First-principles data

r2SCAN+SOC predicts that a boron-for-carbon substitution in HfWCN [P3m1] (substituted fraction x = 1/9) has a N(E) within ~0.4 eV of EF of 0.385 states/eV per atom. PBEsol gives a neutral Si-on-Sn antisite (next to 3 Ge and 1 Si) in Sn2GeSi [P3m1] (32-atom cell) a N(E) within ~0.4 eV of EF of 0.166 states/eV per atom. r²SCAN predicts that face-centered cubic Pt has a N(E) within ~0.4 eV of EF of 1.425 states/eV per atom, an isotropically averaged Drude plasma energy of 9.039 eV and a direction-averaged ρλ of 3.538 10⁻¹⁶ Ω m². When it is measured, the plasma energy is 5.15 eV (Drude fit by eye to infrared optical constants). PBE gives the neutral hafnium vacancy (site 1 of 2) in Hf4WC5 [R-3m] (30 atoms per supercell) a N(E) within ~0.4 eV of EF of 0.279 states/eV per atom. LDA predicts that Si2GeSn [P3m1] has a N(E) within ~0.4 eV of EF of 0.143 states/eV per atom. r2SCAN+SOC gives a hafnium-for-vanadium substitution (3-fold site) in V5B2Si [Fmmm] (substituted fraction x = 1/20) a N(E) within ~0.4 eV of EF of 0.442 states/eV per atom. PBE gives Ni substituting for Cu in YPtCu4 [F-43m] (1 in 16) a N(E) within ~0.4 eV of EF of 0.476 states/eV per atom. r2SCAN+D4 predicts that ordered Al0.5In0.5Sb [P4/mmm] (remark: doubtful) has a N(E) within ~0.4 eV of EF of 0.496 states/eV per atom. PBEsol predicts that substitutional silicon in diamond cubic Sn (substituted fraction x = 1/32) (remark: doubtful) has a N(E) within ~0.4 eV of EF of 0.088 states/eV per atom. PBEsol gives a gallium-for-silicon substitution (site 1 of 3) in ordered Hf0.25Ti0.75Si2 [C222] (substituted fraction x = 1/16) a N(E) within ~0.4 eV of EF of 0.385 states/eV per atom. r2SCAN+rVV10 predicts that the neutral oxygen vacancy in NbO [Pm-3m] (24 atoms per supercell) has a N(E) within ~0.4 eV of EF of 0.377 states/eV per atom. MS2 gives SrAg2Ga [R-3m] (remark: doubtful) a N(E) within ~0.4 eV of EF of 0.451 states/eV per atom. LDA predicts that Ta3B2 [P4/mbm] has a N(E) within ~0.4 eV of EF of 0.290 states/eV per atom. WC gives Ta substituting for Mo (next to 8 Mo) in Mo3Re [P4/mmm] (16.7% Ta) a N(E) within ~0.4 eV of EF of 0.726 states/eV per atom. r²SCAN predicts that a selenium-for-boron substitution in NaPt3B [P6/mmm] (doped with 16.7% selenium) has a N(E) within ~0.4 eV of EF of 0.283 states/eV per atom. r²SCAN gives the neutral indium vacancy (site 3 of 3) in Ag2In5 [C2/m] (28 atoms per supercell) a N(E) within ~0.4 eV of EF of 0.360 states/eV per atom.